Calculated properties

formula & space group & system & theory & remark & result & lab value \\
\hline
Cu$_2$AlTi & P4/nmm & - & DFT-PBEsol & - & density of states within about 0.2 eV of the Fermi level 0.594 states/eV per atom; shear modulus (Hill average) 42.66 GPa; Young's modulus (Hill average) 116.2 GPa; elastic constant C11 164.6 GPa; elastic constant C12 122.0 GPa; elastic constant C13 136.0 GPa & - \\
Al$_2$Cu$_3$Ag$_2$ & C2/m & uniaxially strained by -1% along [001] & DFT-PBEsol & - & volume 14 Å³/atom & - \\
InLa$_2$Te & P4/mmm & - & DFT-HSE06 & - & energy of formation -1.1 eV/atom & - \\
RuLaSi$_3$ & I4mm & - & DFT-r2SCAN & - & density of states within about 0.2 eV of the Fermi level 0.354 states/eV per atom & - \\
MnTe & F-43m & - & MS-PBEl & - & volume 33 Å³/atom & MnTe (P63/mmc): volume 25.20 Å³/atom (diffraction) \\
AlCo$_7$ & Fm$\bar{3}$m & uniaxially strained by -0.75% along [001] & DFT-PBEsol & - & theoretical band gap 0.0 eV & - \\
GaIn$_2$Na$_3$O$_6$ & C2/m & with the lattice vectors of Ag$_3$In$_2$GaO$_6$ & SevenNet-l3i5 (machine-learned potential) & without LO-TO splitting & top optical phonon 574 cm-1 & - \\
Ga$_5$N$_3$O$_3$ & Pmm2 & - & MACE-MPA-0 (machine-learned potential) & - & elastic Debye temperature 406.1 K & - \\